{"compound": "tetragonal Cs₂Hg₆S₇", "space_group": "P4₂nm, No. 102", "method": "DFT (LDA)", "length of lattice vector a [Å]": 13.750, "unit cell dimension c [Å]": 4.097, "measured": "a = 13.958, c = 4.159 Å (tetragonal)"}
{"compound": "Cr2GeC MAX phase", "space_group": "P63/mmc", "method": "B3LYP", "remark": "in its own antiferromagnetic order", "magnetic moment [Bohr magnetons per atom]": 0.00}
{"compound": "monoclinic Na₂Ti₆O₁₃", "space_group": "C2/m, No. 12", "method": "optB88-vdW", "length of lattice vector a [Å]": 15.128, "lattice parameter b [Å]": 3.742, "unit cell dimension c [Å]": 9.245, "interaxial angle β [degrees]": 98.82}
{"compound": "tetragonal Sr₂CuO₂Br₂", "space_group": "I4/mmm, No. 139", "method": "HSEsol", "remark": "in its own antiferromagnetic order", "magnetic moment [Bohr magnetons per atom]": 0.00}
{"compound": "zinc blende HgSe", "space_group": "F4̄3m, No. 216", "method": "rVV10", "elastic tensor component C33 [GPa]": 50.7, "elastic tensor component C44 [GPa]": 17.1, "elastic tensor component C66 [GPa]": 17.1, "measured": "C44 = 22.7 GPa (ultrasonic wave velocities)"}
{"compound": "β-NiAl", "method": "DFT-r2SCAN", "incompressibility [GPa]": 178, "measured": "bulk modulus = 158 GPa"}
{"compound": "BaSn5", "space_group": "P6/mmm", "method": "LAK", "longitudinal sound speed [km/s]": 2.65, "speed of sound (shear) [km/s]": 1.14, "Debye temperature [K]": 98.3, "measured": "Debye temperature = 182.5 K (hexagonal, AlB2-derived variant, single crystal, calorimetric, relaxation heat capacity)"}
{"compound": "half-Heusler GdPdBi", "method": "vdW-DF2", "incompressibility [GPa]": 59}
{"compound": "YAG (Y3Al5O12)", "space_group": "Ia-3d", "method": "vdW-DF2", "atomic volume [Å^3/atom]": 11.5, "measured": "volume = 10.80 Å³/atom (293 K, diffraction)"}
{"compound": "cotunnite-type PbBr₂", "method": "DFT (LDA)", "computed E_g^dir [eV]": 3.04, "measured": "band gap = 4.23 eV (from exciton spectrum)"}
{"compound": "monoclinic NaNiO₂", "method": "DFT-HSE06", "atomic volume [Å^3/atom]": 9.8, "measured": "volume = 9.98 Å³/atom (diffraction)"}
{"compound": "V2CAs", "space_group": "P63/mmc", "method": "OFR2", "E_form [eV atom⁻¹]": -0.64}